First-principles data

ReMnC (P63mc) was studied in r2SCAN meta-GGA, where its net moment equals 0.00 μB/atom.
Measurements on CsFeO2 (Pbca) find an ordered moment of 3.9 μB (for Fe, neutron powder diffraction). CsFeO2 (P42/ncm) was studied in r²SCAN+U, where its largest atomic moment equals 3.72 μB, its magnetisation equals 0.00 T and its lead of parallel spins over the best other order equals -301 meV per magnetic atom.
HfCu4O4 (I4_1/a, no. 88) was studied in r2SCAN meta-GGA, where its computed band gap equals 1.07 eV.
Within r²SCAN+rVV10, the (213) surface plane of tellurium dioxide (TeO2) (I-42d, no. 122) is found to have a surface energy of 0.49 J/m2.
RhCoFeSbAs4 (P1, no. 1) was studied in r²SCAN+rVV10, where its volume equals 16.6 Å³/atom.
Within r2SCAN meta-GGA, Al2Au2Sc (Pbcm, no. 57) (no spin) is found to have a volume of 17.6 Å³/atom.
Pt6Ni5 (P1, no. 1) was studied in r2SCAN meta-GGA, where its shear modulus equals 80 GPa and its Young's modulus equals 215 GPa.
Within r2SCAN meta-GGA, TiZr2Ge3N8 (P2_1/m, no. 11) is found to have a volume of 12.2 Å³/atom.
In3SbS4 (P21/m) was studied in r²SCAN+rVV10, where its volume equals 26.5 Å³/atom.
Within r2SCAN meta-GGA, the (100) surface plane of Pa3N4 (I-43d, no. 220) is found to have a surface energy of 1.30 J/m2.
Within r2SCAN meta-GGA, the (01-11) surface plane of IrSc2O6 (P321, no. 150) is found to have a surface energy of 1.20 J/m2.
Within G0W0@r²SCAN, Al17O21N3 (P1) is found to have a least direct gap by G0W0 from r2SCAN of 7.29 eV and an excess of the least direct gap over the band gap by G0W0 from r2SCAN of 0.02 eV.
Co2Pd3 (I4/mmm) (u: 6.3, double counting: fixed, kelvin: 600) was studied in PBEsol+DMFT at 600 K with U = 6.3 eV and a fixed double counting, where its magnetic ions' share of the states at the poorer edge of the gap by DMFT, taken as 0 if there is no gap or a wide band sets it equals 0.00 %.
TmFePd6 (P4/mmm) was studied in r2SCAN meta-GGA (remark: 4f moments left out), where its largest atomic moment equals 3.60 μB, its magnetisation equals 0.41 T, its size of the spin polarisation at Fermi level equals 23 % and its lead of parallel spins over the best other order equals 37 meV per magnetic atom.
AlFe2 (P-3m1, no. 164) was studied in r²SCAN+rVV10, where its net moment equals 1.57 μB/atom.
MoFeLaSrO6 (P-42c, no. 112) was studied in r²SCAN+U, where its largest atomic moment equals 3.95 μB, its magnetisation equals 0.00 T and its lead of parallel spins over the best other order equals -136 meV per magnetic atom.
MnBiO2F (Cc, no. 9) was studied in r²SCAN+rVV10, where its bulk modulus equals 68 GPa.
Within r²SCAN+U, Nb2Mn3Ni3Li4O16 (P1, no. 1) is found to have a density of 4.63 g/cm³ and an energy above competing phases of 45 meV/atom.
The (211) surface plane of AlIn3Pt2 (Ibam, no. 72) was studied in r2SCAN meta-GGA, where its surface energy equals 0.93 J/m2.
Within r²SCAN+U+rVV10, tungsten oxytetrachloride (WOCl4) (I4, no. 79) is found to have a net moment of 0.00 μB/atom.
Within r2SCAN meta-GGA, Ga4O5 (C2/m) is found to have a computed least direct gap of 2.89 eV.
Within r²SCAN+rVV10, the (001) surface plane of Ga3CuP2S2 (P-4m2, no. 115) is found to have an ionization energy of 6.11 eV.
InScBa3N4 (P-1, no. 2) was studied in r2SCAN meta-GGA, where its net moment equals 0.00 μB/atom.
Zn2N (R-3m) was studied in r2SCAN meta-GGA, where its density equals 5.42 g/cm³, its energy above competing phases equals 106 meV/atom, its cohesive energy equals 2.50 eV/atom and its states at Fermi level equals 0.08 per eV per atom.
Within r2SCAN meta-GGA, TiVN2 (R-3m) is found to have a computed band gap of 0.00 eV.
thorium oxytelluride (ThOTe) (P4/nmm, no. 129) was studied in r²SCAN+rVV10, where its energy of formation equals -2.93 eV/atom.
In experiments on Sr3PbO (Pm-3m), the volume is 27.32 Å³/atom (diffraction). Sr3PbO (P63/mmc) was studied in r2SCAN meta-GGA, where its volume equals 28.4 Å³/atom.
Within r2SCAN meta-GGA, ZrSc4N2 (C2/m, no. 12) is found to have a volume of 16.8 Å³/atom.
Within r2SCAN meta-GGA, the (110) surface plane of half-Heusler BiPdSc is found to have a surface energy of 1.13 J/m2.
Ga2KSbSe2 (P-4m2, no. 115) was studied in r²SCAN+rVV10, where its shear modulus equals 19 GPa and its Young's modulus equals 50 GPa.
pyrochroite manganese(II) hydroxide (P-3m1, no. 164) was studied in r²SCAN+U, where its net moment equals 0.00 μB/atom.
Pd5Te (C2/m, no. 12) was studied in the RPA on formation and cohesion (on r²SCAN's orbitals), where its cohesive energy by the RPA equals 3.57 eV per atom and its formation energy by the RPA equals -0.22 eV per atom.